Formula	Symmetry	Case	observed	Functional	Remark	Result
HfZr<sub>2</sub>TiO<sub>8</sub>	No. 21	biaxially strained by +3% in the (001) plane	-	r²SCAN	-	theoretical VBM–CBM gap 3.45 eV
MgAl<sub>3</sub>B<sub>8</sub>	No. 47	-	-	GGA-PBE	-	atomic volume 8.7 A^3/atom
ScCoSi	Pnma	-	-	DFT-LDA	-	electronic density of states near the Fermi level (within about 0.4 eV) 0.552 states/eV per atom
r-boron nitride	-	-	a = 2.504, c = 10.01 Å (r-BN), density = 2.25 g/cm³ (rhombohedral)	rev-vdW-DF2	-	cell parameter a 2.511 angstrom; lattice parameter c 9.713 angstrom; crystal density 2.332 g cm⁻³; ⟨d<sub>NN</sub>⟩ 1.450 angstrom
NiCu<sub>2</sub>O<sub>4</sub>	No. 88	-	-	GGA-PBE	-	electronic density of states near the Fermi level (within about 0.4 eV) 0.491 states/eV per atom
SnGeS<sub>2</sub>Se<sub>2</sub>	-	free-standing 2D crystal, uniaxially strained by +1% along a shortest lattice vector	-	WC	-	theoretical VBM–CBM gap 0.24 eV
ScInO<sub>3</sub>	No. 161	biaxially strained by +1.2% in the (0001) plane	-	mBJ	-	theoretical VBM–CBM gap 4.68 eV
NiPt<sub>6</sub>Ga	No. 123	-	-	WC	doubtful	largest atomic spin magnetic moment 0.460 μ_B
Sc<sub>2</sub>InAlN<sub>4</sub>	No. 10	-	-	MACE-MPA-0 (machine-learned potential)	-	bulk modulus K 208 GPa
YIn<sub>2</sub>N<sub>3</sub>	No. 15	-4.5% biaxial strain parallel to (001), zero out-of-plane strain	-	PET-MAD-S 1.6 (machine-learned potential)	-	ΔE vs. the undeformed cell 75.66 meV atom⁻¹; average in-plane normal stress (+ tensile, − compressive) -22.87 GPa
W<sub>2</sub>MoSi<sub>6</sub>	No. 69	-	-	GGA-PBE	-	maximum distance from Si to its first-shell neighbors 2.648 angstrom
MoSn<sub>3</sub>S<sub>8</sub>	No. 166	biaxially strained by +1.2% in the (0001) plane	-	r²SCAN	-	atomic volume 23.7 A^3/atom
TaTi<sub>2</sub>Si<sub>6</sub>	No. 21	-	-	MACE-MPA-0 (machine-learned potential)	-	bulk modulus K 195 GPa
BiSbSeTe<sub>2</sub>	-	free-standing 2D crystal	-	GGA-PBEsol	-	cell parameter a 4.203 angstrom; ⟨d<sub>NN</sub>⟩ 2.992 angstrom; height difference Δz between the highest and lowest atoms 7.115 angstrom; shortest center-to-vertex distance in the Bi coordination polyhedron 3.017 angstrom; maximum distance from Bi to its first-shell neighbors 3.060 angstrom
SnPbSi<sub>4</sub>Ge<sub>6</sub>	No. 21	-	-	DFT-LDA	-	electronic density of states near the Fermi level (within about 0.4 eV) 0.084 states/eV per atom
MnAl (manganese aluminum)	No. 221	-	MnAl (τ, P4/mmm): ordered moment = 1.94 μB (for Mn)	PW91	not the ground state	largest atomic spin magnetic moment 2.571 μ_B
PtPdSn<sub>2</sub>	No. 164	-	-	GGA-PBE	-	Θ<sub>D</sub> (elastic) 219.4 K
BaCaZr<sub>2</sub>O<sub>6</sub>	No. 123	-	-	r²SCAN	-	atomic volume 14.4 A^3/atom
Cr<sub>2</sub>Ni<sub>3</sub>O<sub>8</sub>	No. 64	-	-	PBE+U	-	formation enthalpy -1.49 eV atom⁻¹
LiYCu<sub>4</sub>	No. 216	-0.75% [110] uniaxial strain	-	GGA-PBEsol	-	atomic volume 14.6 A^3/atom
LaRu<sub>3</sub>Si<sub>2</sub>	No. 191	-	-	r²SCAN	-	electronic density of states near the Fermi level (within about 0.2 eV) 0.750 states/eV per atom
In<sub>2</sub>Ga<sub>2</sub>AlN<sub>5</sub>	No. 160	+1% [11-20] uniaxial strain	-	PET-OMat-S (machine-learned potential)	-	ΔE vs. the undeformed cell 0.890 meV atom⁻¹; uniaxial stress (tension positive) 2.615 GPa
alpha-GeTe	R3m	+1.6% biaxial strain in the (11-20) plane	unstrained GeTe (rhombohedral, R3m): highest zone-centre phonon = 140 cm⁻¹ (A1 mode, Raman)	r²SCAN	without LO-TO splitting	ω<sub>max</sub>(Γ) 161 1/cm
RbAu<sub>5</sub>	No. 191	sheared by +3.6% between the [1-100] and [11-20] axes	-	DFT-LDA	-	electronic density of states near the Fermi level (within about 0.2 eV) 0.210 states/eV per atom; ΔE vs. the undeformed cell 3.203 meV atom⁻¹; shear stress 1.321 GPa
GeSiO<sub>4</sub>	No. 113	-	-	GW (G0W0 from PBE)	-	theoretical min. direct gap 5.493 eV
Nb<sub>2</sub>CuAl	No. 47	biaxially strained by -1% in the (001) plane	-	r²SCAN	-	maximum distance from Cu to its first-shell neighbors 2.806 angstrom; perpendicular strain ε<sub>⊥</sub> along the (001) normal 0.928 %
hexagonal diplatinum silicide	-	-	Pt2Si (I4/mmm): volume = 15.49 Å³/atom (diffraction)	PET-OMat-S (machine-learned potential)	-	atomic volume 14.9 A^3/atom
SnS	-	sheet	-	RPBE	-	frequency of the lowest Γ-point optical mode (negative values denote imaginary frequencies) 54.10 1/cm
TiSi	Cmmm	-2.4% biaxial strain in the (100) plane	unstrained TiSi (Pnma): band gap = 0 eV (metallic, no gap)	GGA-PBEsol	-	theoretical VBM–CBM gap 0.00 eV
CaLa<sub>3</sub>As<sub>3</sub>S	No. 187	-	-	GGA-PBEsol	-	formation enthalpy -1.31 eV atom⁻¹
Cd3ZnS3Se	R3m	+2.4% biaxial strain in the (10-10) plane	-	HSE	-	theoretical min. direct gap 1.966 eV
Hg4SSeTe2	P4/mmm, no. 123	-	-	SevenNet-l3i5 (machine-learned potential)	-	bulk modulus K 50 GPa